PBEsol run on wurtzite zinc monoxide in P63mc, fluorine atom occupying an oxygen lattice site, 1 in 18 finished: a = 3.246 angstrom, cell parameter along the c axis = 5.251 angstrom, average bond length at the dopant site (4 nearest neighbors) = 2.171 angstrom, relative change in mean atomic volume = 1.695 %
PBEsol run on CoMn in R-3m (remark: doubtful) finished: a = 2.422 angstrom, cell parameter along the c axis = 12.00 angstrom, ρ_calc = 9.304 g cm⁻³, ⟨dNN⟩ = 2.422 angstrom, smallest interatomic separation = 2.422 angstrom
PBEsol run on MnFe2Al in I4/mmm finished: a = 3.959 angstrom, cell parameter along the c axis = 5.589 angstrom
PBEsol run on Ga2AlP3 in P3m1 finished: a = 3.852 angstrom, cell parameter along the c axis = 9.431 angstrom
r2SCAN run on ZrMoN2 in P-6m2 finished: a = 2.983 angstrom, cell parameter along the c axis = 5.699 angstrom
PBEsol run on In3Ga2AlP6 in P3m1 finished: a = 4.003 angstrom, cell parameter along the c axis = 19.67 angstrom
PBE+D3(BJ) run on SnMoS4 in P-6m2, indium atom occupying a tin lattice site, 1 in 4 finished: a = 3.355 angstrom, cell parameter along the c axis = 11.95 angstrom, average bond length at the dopant site (6 nearest neighbors) = 2.571 angstrom, relative change in mean atomic volume = 0.001 %
PBE run on MgZnSe2 in R-3m, Cu substituting for Zn, 1 in 7 finished: a = 3.844 angstrom, cell parameter along the c axis = 18.79 angstrom, average bond length at the dopant site (6 nearest neighbors) = 2.666 angstrom, relative change in mean atomic volume = -0.658 %
r2SCAN run on HfNi4As2 in P42/mnm finished: a = 6.992 angstrom, cell parameter along the c axis = 3.724 angstrom, ρ_calc = 10.27 g cm⁻³, ⟨dNN⟩ = 2.391 angstrom, mean bond length at the As site for 6-fold coordination = 2.333 angstrom
r2SCAN run on W4Ge3Si5 in Amm2 finished: a = 3.254 angstrom, lattice constant b = 6.511 angstrom, cell parameter along the c axis = 15.89 angstrom
PBEsol run on W5Ge4Si6 in P1, As substituting for Ge (site 4 of 4), 1 in 8 finished: a = 3.246 angstrom, lattice constant b = 6.501 angstrom, cell parameter along the c axis = 10.28 angstrom, average bond length at the dopant site (10 nearest neighbors) = 2.668 angstrom, relative change in mean atomic volume = 0.217 %
PBE run on Ta2W in P4/mmm finished: a = 3.258 angstrom, cell parameter along the c axis = 9.873 angstrom, ρ_calc = 17.29 g cm⁻³, ⟨dNN⟩ = 2.811 angstrom, smallest interatomic separation = 2.790 angstrom
PBEsol run on RuWO5 in Amm2, nitrogen atom occupying an oxygen lattice site (next to 2 W), 10% N finished: a = 3.716 angstrom, lattice constant b = 3.887 angstrom, cell parameter along the c axis = 12.41 angstrom, average bond length at the dopant site (2 nearest neighbors) = 1.847 angstrom, relative change in mean atomic volume = -0.073 %
r2SCAN run on Ga7AsSb6 in R3m, selenium atom occupying an antimony lattice site (site 2 of 6), 5.56% Se finished: a = 4.296 angstrom, cell parameter along the c axis = 73.44 angstrom, average bond length at the dopant site (4 nearest neighbors) = 2.624 angstrom, relative change in mean atomic volume = -0.066 %
PBE+D3(BJ) run on BiSb5Te6 in P3m1, sulfur atom occupying a tellurium lattice site (site 1 of 6), 1 in 18 finished: a = 4.291 angstrom, cell parameter along the c axis = 23.44 angstrom, average bond length at the dopant site (3 nearest neighbors) = 2.707 angstrom, relative change in mean atomic volume = -0.971 %
r2SCAN run on ZrTiNbN3 in Imm2 finished: a = 3.114 angstrom, lattice constant b = 4.421 angstrom, cell parameter along the c axis = 9.428 angstrom
PBE run on YScInN3 in P3m1, Hf substituting for Y, 1 in 4 finished: a = 3.328 angstrom, cell parameter along the c axis = 8.028 angstrom, average bond length at the dopant site (6 nearest neighbors) = 2.271 angstrom, relative change in mean atomic volume = -1.889 %
PBEsol run on Al5InP3As3 in Cm finished: a = 6.899 angstrom, lattice constant b = 11.95 angstrom, cell parameter along the c axis = 6.911 angstrom, ρ_calc = 3.506 g cm⁻³, ⟨dNN⟩ = 2.409 angstrom, conventional unit cell angle β = 109.4 degrees
PBE run on MgB2TiO6 in R-3, Al substituting for Ti, 1 in 4 finished: a = 4.675 angstrom, cell parameter along the c axis = 14.71 angstrom, average bond length at the dopant site (6 nearest neighbors) = 1.946 angstrom, relative change in mean atomic volume = -1.056 %
r2SCAN run on HfSnGe2O8 in Cmm2 finished: a = 6.488 angstrom, lattice constant b = 6.527 angstrom, cell parameter along the c axis = 6.113 angstrom
LDA run on Au2AgSn in P-6m2, aluminum atom occupying a tin lattice site, 1 in 8 finished: a = 4.124 angstrom, cell parameter along the c axis = 5.516 angstrom, average bond length at the dopant site (6 nearest neighbors) = 2.620 angstrom, relative change in mean atomic volume = -1.254 %
r2SCAN run on copper thiogallate in Pmn21, germanium atom occupying a gallium lattice site, 12.5% Ge finished: a = 3.833 angstrom, lattice constant b = 7.480 angstrom, cell parameter along the c axis = 5.332 angstrom, average bond length at the dopant site (4 nearest neighbors) = 2.553 angstrom, relative change in mean atomic volume = 1.670 %
rev-vdW-DF2 run on MnZnBr4 in P2/m finished: a = 6.201 angstrom, lattice constant b = 3.789 angstrom, cell parameter along the c axis = 6.594 angstrom, ρ_calc = 4.715 g cm⁻³, ⟨dNN⟩ = 2.648 angstrom, conventional unit cell angle β = 90.03 degrees
r2SCAN run on La3Al11 in C2/m, Zn substituting for Al (12-fold site), 1 in 22 finished: a = 13.81 angstrom, lattice constant b = 10.12 angstrom, cell parameter along the c axis = 4.424 angstrom, average bond length at the dopant site (12 nearest neighbors) = 3.085 angstrom, relative change in mean atomic volume = -0.138 %
PBEsol run on InBNSb in P3m1, silicon atom occupying a nitrogen lattice site, under -1.2% of biaxial strain in the (0001) plane (on the ordered crystal's own axes), 11.1% Si finished: a = 3.555 angstrom, cell parameter along the c axis = 6.236 angstrom, mean distance between the dopant and the closest atom = 1.968 angstrom, relative change in mean atomic volume = 1.452 %
LDA run on CeIr2Si2 in Cmme, germanium atom occupying a silicon lattice site (5-fold site), 1 in 12 finished: a = 5.797 angstrom, lattice constant b = 5.808 angstrom, cell parameter along the c axis = 9.793 angstrom, average bond length at the dopant site (5 nearest neighbors) = 2.465 angstrom, relative change in mean atomic volume = 0.557 %
PBEsol run on magnesium metagermanate in Cm finished: a = 12.45 angstrom, lattice constant b = 2.977 angstrom, cell parameter along the c axis = 6.018 angstrom, conventional unit cell angle β = 104.0 degrees
PBE run on In3PAs2 in P3m1 finished: a = 4.321 angstrom, cell parameter along the c axis = 10.59 angstrom, ρ_calc = 5.091 g cm⁻³, ⟨dNN⟩ = 2.629 angstrom, smallest interatomic separation = 2.586 angstrom
PBE+D3(BJ) run on CuBiSCl2 in Cmcm finished: a = 4.015 angstrom, lattice constant b = 12.50 angstrom, cell parameter along the c axis = 8.444 angstrom [measured: a = 3.978, b = 12.763, c = 8.604 Å (orthorhombic Cmcm, precession-assisted 3D electron diffraction, on the paper's own axes)]
PBEsol run on wurtzite indium monophosphide finished: a = 4.149 angstrom, cell parameter along the c axis = 6.811 angstrom, ρ_calc = 4.768 g cm⁻³, ⟨dNN⟩ = 2.543 angstrom, smallest interatomic separation = 2.543 angstrom [measured: InP (F-43m): density 4.78 g/cm³ (single crystal, 298 K); InP (P63mc): a = 4.142, c = 6.801 Å (nanostructure, X-ray diffraction)]
PBE run on MgZnO2 in C2/m finished: a = 10.08 angstrom, lattice constant b = 3.039 angstrom, cell parameter along the c axis = 5.251 angstrom
PBE+D3(BJ) run on MoVS4 in P-3m1, aluminum atom occupying a vanadium lattice site, 16.7% Al finished: a = 3.156 angstrom, cell parameter along the c axis = 23.66 angstrom, average bond length at the dopant site (6 nearest neighbors) = 2.421 angstrom, relative change in mean atomic volume = 0.958 %